Calculated properties

According to r2SCAN, Sn$_{3}$Ge$_{3}$Se$_{5}$Te (P4mm) (+1.6% (001) biaxial strain, out-of-plane dimension fixed) has an E$_{strained}$ − E$_{unstrained}$ of 5.318 meV per atom and a mean in-plane stress (negative in compression) of 2.053 GPa.
According to r2SCAN+D3(BJ), C$_{6}$H$_{5}$ClN$_{2}$ (P$\bar{1}$) (remark: doubtful) has a directional harmonic mean hole mass ⟨1/m$_{h}$*⟩⁻¹ of 4.022 m_e.
According to HSE06, Ac$_{2}$SeH$_{4}$ (R$\bar{3}$m) has a mass density of 7.417 g/cm³, a mean nearest-neighbor separation of 2.573 Å, a lattice parameter a of 4.217 Å, a c lattice constant of 23.43 Å and an average distance from the Se site to its 14 nearest neighbors of 3.273 Å.
According to r2SCAN, Al$_{5}$N$_{3}$As$_{2}$ (R3m) has a mass density of 3.670 g/cm³, a mean nearest-neighbor separation of 2.077 Å, a lattice parameter a of 3.159 Å, a c lattice constant of 51.32 Å and an average distance from the Al site to its first coordination shell of 2.133 Å.
At the vdW-DF2 level, HfTiGe$_{2}$O$_{8}$ (I$\bar{4}$) (biaxial ε$_{∥}$ = +1.6%, (001) plane) shows a median photon energy of the optical transitions of 5.842 eV, an E$_{strained}$ − E$_{unstrained}$ of 6.565 meV per atom and a mean in-plane stress (negative in compression) of 6.216 GPa.
According to PBEsol+SOC, Zr$_{2}$Sn$_{2}$FeCo (P42$_{1}$2) has a computed bandgap of 0.00 eV.
At the HSE06+D3(BJ) level, tetrafluorobenzene (P2$_{1}$/c) (at 4 GPa) (remark: without LO-TO splitting) shows a maximum zone-center phonon frequency (no LO-TO splitting) of 3314 cm-1.
At the PBEsol level, Gd$_{3}$AsO$_{7}$ (C222$_{1}$) shows a formation energy per atom of -2.96 eV atom⁻¹.
According to HSE06, WCrPd$_{6}$ (Pmm2) has a computed bandgap of 0.00 eV.
At the r2SCAN level, TaRh2 (Cmmm) shows a lattice parameter a of 3.917 Å, a cell parameter along the b axis of 12.01 Å, a c lattice constant of 3.813 Å, a mass density of 14.32 g/cm³ and a mean nearest-neighbor separation of 2.691 Å.
According to evGW0@r2SCAN, K$_{2}$SnCl$_{4}$I$_{2}$ (I4/mmm) has a computed bandgap of 4.03 eV.
According to HSE06+BSE, lead iron tantalate (Pmm2) (+2% uniaxial deformation along [001], cell otherwise fixed) (remark: not the ground state) has a refractive index n at 589 nm with electron-hole interaction of 2.392.
At the PET-MAD-S 1.6 (machine-learned potential) level, Zr6Pb2O (P-3m1) shows a Hill shear modulus of 32.97 GPa, a Young's modulus (Voigt–Reuss–Hill average) of 89.81 GPa, an elastic constant C$_{11}$ of 157.7 GPa, an elastic constant C$_{12}$ of 92.92 GPa, an elastic constant C$_{13}$ of 72.99 GPa and an elastic constant C$_{33}$ of 181.6 GPa.
At the r2SCAN level, Sr$_{3}$Al$_{3}$Ge$_{2}$TaO$_{14}$ (P321) (same cell size and shape as Sr$_{3}$Ga$_{3}$Ge$_{2}$TaO$_{14}$) shows an electron effective mass of 0.47 m_e.
According to PBEsol, Co2FeAl (Fm-3m) (+2.4% biaxial strain in the (110) plane) has a M$_{orb}$ for the most magnetic atomic species of 0.052 Bohr magnetons, an E$_{strained}$ − E$_{unstrained}$ of 15.64 meV per atom and a mean in-plane stress (negative in compression) of 9.057 GPa.
According to r2SCAN, β-molybdenum digermanide (I4/mmm) (biaxial ε$_{∥}$ = -2.4%, (100) plane) has an atomic volume of 14.5 Å3/atom. When unstrained MoGe2 (Pnma) is measured, the volume is 15.65 Å³/atom (diffraction).
At the rev-vdW-DF2 level, OsC4O4 (Ibam) shows an atomic volume of 15.5 Å3/atom. When OsC4O4 (P21/c) is measured, the volume is 15.84 Å³/atom (diffraction).
At the r2SCAN level, HfMnAu$_{6}$ (C2/m) (+2.4% uniaxial deformation along [010]) shows a net magnetic moment μ of 0.57 μ_B/atom.
According to MACE-MPA-0 (machine-learned potential), Sn$_{6}$C$_{5}$Si$_{5}$ (P3m1) has a lowest optical phonon frequency at Γ (imaginary shown as negative) of 27.33 cm-1.
At the HSE06 level, Ba$_{3}$SrO$_{4}$ (Cmmm) shows an atomic volume of 20.1 Å3/atom.
According to r2SCAN+rVV10, HfPt2Se3Te3 (Cm) (remark: doubtful: the gap is so narrow that the bands may be inverted) has a directional harmonic mean hole mass ⟨1/m$_{h}$*⟩⁻¹ of 0.646 m_e.
According to HISS, Lu$_{9}$ZnGa$_{2}$ (Cmmm) has a computed bandgap of 0.00 eV.
At the HSE06 level, In$_{5}$Ga$_{3}$N$_{8}$ (C2/m) shows a formation energy per atom of 0.21 eV atom⁻¹.
At the HSE12s+SOC level, Ba$_{5}$Sr$_{3}$Ca$_{2}$Zn$_{2}$ (Imm2) shows a computed bandgap of 0.00 eV.
At the BEEF-vdW level, Fe$_{4}$PtPd (F$\bar{4}$3m) (+1% uniaxial deformation along [001]) shows a net magnetic moment μ of 1.71 μ_B/atom.
According to SOGGA, CoPd$_{2}$PtTe$_{6}$ (R$\bar{3}$) (at 1.5 GPa) has a D(E) averaged from about 0.2 eV below to about 0.2 eV above E$_{F}$ of 0.465 states/eV per atom.
According to HSE06, Ta$_{2}$Sn$_{2}$S$_{6}$TeSe (Cm) has an atomic volume of 27.5 Å3/atom.
According to rev-vdW-DF2, Zr$_{5}$Au$_{3}$ (P4/mmm) has a formation energy per atom of -0.46 eV atom⁻¹.
According to r2SCAN, Cu$_{3}$IrCd$_{8}$ (Pm$\bar{3}$m) has a D(E) averaged from about 0.4 eV below to about 0.4 eV above E$_{F}$ of 0.386 states/eV per atom.
At the mBEEF level, VMoSiC$_{3}$ (P3m1) shows a D(E) averaged from about 0.2 eV below to about 0.2 eV above E$_{F}$ of 0.461 states/eV per atom.
According to HSE06, HfRuGe (P$\bar{6}$m2) (same cell size and shape as NbRuGe) has a D(E) averaged from about 0.2 eV below to about 0.2 eV above E$_{F}$ of 0.495 states/eV per atom, a mean Fermi speed of 5.652 10⁵ m/s, a Hill shear modulus of 77.48 GPa, a Young's modulus (Voigt–Reuss–Hill average) of 211.8 GPa, an elastic constant C$_{11}$ of 428.2 GPa and an elastic constant C$_{12}$ of 261.9 GPa.
At the r2SCAN+rVV10 level, Ca$_{3}$In$_{2}$O$_{6}$ (I4/mmm) (same cell size and shape as Sr$_{3}$In$_{2}$O$_{6}$) shows a strong optical absorption onset E$_{onset}$ at 10 μm⁻¹ of 3.866 eV, a reflectance (589 nm) of 13.46 %, a RI at 589 nm of 2.159, an optical extinction coefficient at a wavelength of 589 nm of 0.005, a RI at 193 nm of 2.159 and an optical extinction coefficient at a wavelength of 193 nm of 1.060.